compound	space group	case	method	remark	result	experiment
BaAgAl$_{3}$	No. 107	at the lattice parameters of BaAgGa$_{3}$	DFT (PBEsol)	doubtful	Drude plasma energy (along c) 4.270 eV	-
RhPdZnAl	No. 99	-	r2SCAN+D3(BJ)-ATM	doubtful	Drude plasma energy (along c) 4.692 eV	-
WPtRh	No. 107	-	r2SCAN meta-GGA	doubtful	Drude plasma energy (along c) 3.651 eV	-
LaCu$_{2}$Zn$_{2}$B	No. 123	-	DFT (PBEsol)	doubtful	Drude plasma energy (along c) 2.879 eV; resistivity times mean free path, ρλ (along c) 23.05 10⁻¹⁶ Ω m²	-
La$_{2}$CdCuSi$_{2}$	No. 187	-	DFT (PBEsol)	doubtful: two programs disagree under PBEsol	Drude plasma energy (along c) 2.122 eV	-
delafossite CoPdO2	R-3m	-	r2SCAN meta-GGA	doubtful: two programs disagree under PBEsol	Drude plasma energy (along c) 0.264 eV; resistivity times mean free path, ρλ (along c) 4689 10⁻¹⁶ Ω m²	plasma energy 0.285 eV (along c, at room temperature, from a fit to reflectance spectra, on a single crystal)
SrLaAu2Sb2	P-3m1	-	r2SCAN meta-GGA	doubtful	Drude plasma energy (along c) 1.186 eV; resistivity times mean free path, ρλ (along c) 112.2 10⁻¹⁶ Ω m²	-
BaLaCu2Sb2	P-3m1	-	r2SCAN meta-GGA	doubtful: two programs disagree under PBEsol	Drude plasma energy (along c) 0.224 eV	-